Calculated properties

DFT-HSE06 run on SrLi2P4O12 (space group C2, no. 5) finished: theoretical energy gap = 7.18 eV
r²SCAN+rVV10 run on Cs2NiFeO4 (space group I-4) finished: theoretical density = 5.23 g/cm^3, formation energy with respect to competing phases = 31 meV atom⁻¹, cohesion energy = 4.42 eV per atom
DFT-r2SCAN run on Zn2SnGeN4 (space group P-42m) finished: theoretical density = 6.37 g/cm^3, formation energy with respect to competing phases = 38 meV atom⁻¹, cohesion energy = 3.83 eV per atom
DFT-r2SCAN run on intermetallic LaCd4Bi4 (space group P-3m1, no. 164) finished: E_f = -0.24 eV per atom
DFT-r2SCAN run on sodium vanadium oxide (NaVO3) (space group P21/m, no. 11), spin-unpolarized finished: mean atomic volume = 14.4 Å³ per atom; vs observed: NaVO3 (Cc): volume = 13.74 Å³/atom (diffraction)
r²SCAN+rVV10 run on perovskite VYO3 (space group Pnma, no. 62) finished: E_f = -3.37 eV per atom
r²SCAN+U run on calcium nickel oxide (CaNiO3) (space group P63/mmc, no. 194) finished: E_f = -1.77 eV per atom
DFT-PBE run on YNi3Si2 (space group P6/mmm) finished: E_f = -0.72 eV per atom
r²SCAN+rVV10 run on rubidium silver bromide (RbAgBr3) (space group Pm-3m, no. 221) finished: net magnetic moment μ = 0.00 Bohr magnetons per atom
DFT-r2SCAN run on Eu2Lu4Al5 (space group I4/mmm) finished: theoretical energy gap = 0.00 eV
r²SCAN+rVV10 run on potassium thallium bismuth chloride (K2TlBiCl6) (space group Pc, no. 7) finished: mean atomic volume = 30.7 Å³ per atom
DFT-r2SCAN run on rubidium barium copper oxide (RbBaCuO2) (space group Cmcm, no. 63), spin-unpolarized finished: modulus of rigidity (G) = 22 GPa, Young's modulus = 58 GPa